| Compound | Space group | System | Theory | Result | lab value |
|---|---|---|---|---|---|
| GdKTe₂ | No. 166 | -0.8% uniaxial strain along [0001] | HSE06 | average volume per atom 36.3 A^3/atom | unstrained GdKTe2 (R-3m): volume 35.66 Å³/atom (diffraction) |
| MoNW | No. 129 | - | r²SCAN | near-Fermi-level density of states (DOS, window half-width ≈ 0.2 eV) 0.395 states/eV per atom | - |